Computed values

DFT-PBEsol predicts that Cd<sub>4</sub>S<sub>3</sub>Se (Pmn2<sub>1</sub>) has a volume of 25.6 Å³ per atom.

PET-MAD-S 1.6 (machine-learned potential) gives GaHg<sub>3</sub>Sr<sub>4</sub> (Pmm2) a volume of 33.0 Å³ per atom.

In the lab, unstrained MgSiO3 (Pbca) shows a volume of 10.42 Å³/atom (diffraction). DFT-PBEsol predicts that MgSiO3 post-perovskite (Cmcm) (-3% biaxial strain in the (001) plane) has a volume of 7.8 Å³ per atom.

DFT-HSE06 predicts that GeMgO<sub>6</sub>Sc<sub>2</sub> (R3) has a volume of 10.6 Å³ per atom.

PBEsol+D3 predicts that Cd<sub>3</sub>S<sub>4</sub>Zn (R-3m) (at a pressure of 12 GPa) has a volume of 16.6 Å³ per atom.

DFT-r2SCAN predicts that F<sub>3</sub>In<sub>2</sub> (C2/m) has a volume of 18.0 Å³ per atom.

SOGGA predicts that Tl2RuCl2Br4 (C2/m) (-2.25% biaxial strain in the (010) plane) has a volume of 25.9 Å³ per atom.

DFT-r2SCAN predicts that Hf<sub>3</sub>Mn<sub>2</sub>Pd (P4/mmm) has a volume of 16.3 Å³ per atom.

PET-MAD-S 1.6 (machine-learned potential) gives Al<sub>2</sub>GaIr<sub>2</sub>PdTi<sub>3</sub> (Amm2) a volume of 15.3 Å³ per atom.

Experiment gives MoO3 (Pnma) a volume of 12.69 Å³/atom (diffraction). DFT-r2SCAN predicts that MoO<sub>3</sub> (Cc) has a volume of 13.7 Å³ per atom.

SevenNet-0 (machine-learned potential) predicts that Ge<sub>3</sub>Ni<sub>2</sub>PtSi<sub>3</sub> (Amm2) (at a pressure of 16 GPa) has a volume of 13.9 Å³ per atom.

PET-MAD-S 1.6 (machine-learned potential) predicts that Cs2LiRhF6 (Fm-3m) has a volume of 15.8 Å³ per atom.

PET-OMat-S (machine-learned potential) gives Al<sub>2</sub>Co<sub>5</sub>Ti<sub>3</sub> (P4/mmm) ((001) in-plane biaxial strain of -1.2%) a volume of 12.5 Å³ per atom.

PET-OMat-S (machine-learned potential) predicts that CoFeIr<sub>2</sub> (Pmmn) has a volume of 12.6 Å³ per atom.

DFT-PBEsol predicts that Ca<sub>5</sub>In (C2/m) has a volume of 35.8 Å³ per atom.

MACE-MPA-0 (machine-learned potential) predicts that Mg2PdO3 (Immm) has a volume of 10.3 Å³ per atom.

PET-OMAD-S (machine-learned potential) predicts that Pb4Zr3TiO12 (P4/mmm) (at 2 GPa) has a volume of 13.5 Å³ per atom.

DFT-PBEsol predicts that AlC<sub>3</sub>Hf<sub>4</sub> (P6<sub>3</sub>/mmc) ((11-20) in-plane biaxial strain of -1%) has a volume of 14.2 Å³ per atom.

r2SCAN+SOC gives ScTi3Bi2P2 (P-6m2) (P3m1 order with 28% unlike pairs) a volume of 19.6 Å³ per atom.

When unstrained Fe (Im-3m) is measured, the volume is 11.84 Å³/atom (diffraction). EAM (force field) gives hcp Fe (P63/mmc) (+3% uniaxial strain along [1-100]) a volume of 12.4 Å³ per atom.

DFT-r2SCAN gives AgLa<sub>2</sub>Pd<sub>2</sub> (Cmmm) ((001) in-plane biaxial strain of -2%) a volume of 24.0 Å³ per atom.

HSE06+D3 predicts that C<sub>2</sub>H<sub>6</sub>Hg (P2<sub>1</sub>/c) has a volume of 11.3 Å³ per atom.

r2SCAN+rVV10 predicts that C<sub>2</sub>NbSi (R3m) has a volume of 12.7 Å³ per atom.

PET-OMat-S (machine-learned potential) gives GaHgMgTi (Pmmm) a volume of 18.1 Å³ per atom.